We ran PBE on Cl₅LuRb₂ (space group #70) and found that its volume is 40.7 Å³/atom. We ran HSE06 on CO₃Ra (space group #186) and found that its volume is 16.6 Å³/atom. We ran PBEsol on Al₄Pt₄Y (space group #194) and found that its volume is 17.0 Å³/atom. We ran r2SCAN+rVV10 on As₂Au₃NaRb₂ (space group #11) and found that its volume is 26.7 Å³/atom. When La₈Ni₂Sb₅ (space group #1) is calculated with r2SCAN, the volume is 30.7 Å³/atom. We ran r2SCAN on CuNbO₃ (space group #161) and found that its volume is 11.1 Å³/atom. Experiment gives CuNbO3 (C2/m) a volume of 13.54 Å³/atom (diffraction). When LaRhTe (space group #194) is calculated with r2SCAN, the volume is 24.6 Å³/atom. We ran PBE on NiSc₃Si₃ (space group #44) and found that its volume is 17.5 Å³/atom. When LaNi4Si12 (space group Im-3) (no spin) is calculated with r2SCAN, the volume is 15.4 Å³/atom. We ran r2SCAN+rVV10 on AgBBa₂S₄ (space group #38) and found that its volume is 24.8 Å³/atom. When F₇IrNi (space group #74) is calculated with r2SCAN+U, the volume is 14.5 Å³/atom. When cubic Cl₃KMg is calculated with r2SCAN, the volume is 24.6 Å³/atom. We ran HSE06 on Li₂LuO₄Y (space group #11) and found that its volume is 12.0 Å³/atom. When Sr2NiRhO6 (space group I4/m) is calculated with r2SCAN+U, the volume is 12.0 Å³/atom. We ran HSE06 on MgO₃Sn (space group #161) and found that its volume is 11.1 Å³/atom. When KNi2F6 (space group I-4m2) is calculated with HSE06, the volume is 13.2 Å³/atom. When KO₅TcV (space group #11) is calculated with r2SCAN+U, the volume is 14.3 Å³/atom. When ZnZrF6 (space group R-3) (no spin) is calculated with r2SCAN, the volume is 14.6 Å³/atom. When Pt₅Sn₃Sr₄ (space group #38) is calculated with r2SCAN, the volume is 22.3 Å³/atom. We ran PBE on HfVF6 (space group Fm-3m) and found that its volume is 17.2 Å³/atom. When HfVF6 (Fm-3m) is measured, the volume is 16.25 Å³/atom (diffraction). When Al₆Fe₆Ti (space group #71) is calculated with r2SCAN, the volume is 13.4 Å³/atom. When MnO₃V (space group #9) is calculated with r2SCAN+rVV10, the volume is 10.1 Å³/atom. We ran r2SCAN+D4 on Mo₂Se₆Si (space group #3) and found that its volume is 26.2 Å³/atom. We ran PBE on BeP₂ (space group #141) and found that its volume is 15.8 Å³/atom. We ran r2SCAN on BaO₄SrTi (space group #2) and found that its volume is 16.6 Å³/atom. When Br₃MnMoTe (space group #6) is calculated with r2SCAN+U+rVV10, the volume is 28.5 Å³/atom. When CuO₆Si₂Sr (space group #2) is calculated with r2SCAN+rVV10, the volume is 13.3 Å³/atom. We ran r2SCAN+rVV10 on Rb3FeSe2I2 (space group I-4m2) and found that its volume is 33.3 Å³/atom. We ran r2SCAN+rVV10 on CaBr2 (space group C2/m) and found that its volume is 33.7 Å³/atom. As measured, CaBr2 (Pnnm) has a volume of 32.74 Å³/atom (diffraction). We ran PBE on BeCoP (space group #62) and found that its volume is 10.7 Å³/atom. When AlBa₂CuS₄ (space group #82) is calculated with HSE06, the volume is 24.6 Å³/atom. We ran PBE on CoIn₃ (space group #136) and found that its volume is 21.2 Å³/atom. When it is measured, the volume is 20.68 Å³/atom (diffraction).